When hexagonal yttrium indium oxide (space group P6_3cm) is calculated with DD-r²SCANH with spin-orbit coupling, the calculated band gap is 4.55 eV. When YInO3 (P63cm) is measured, the band gap is 3.8 eV (powder, diffuse reflectance edge).

When orthorhombic CaO3 (space group Aea2) is calculated with DD-r²SCANH, the calculated band gap is 6.75 eV.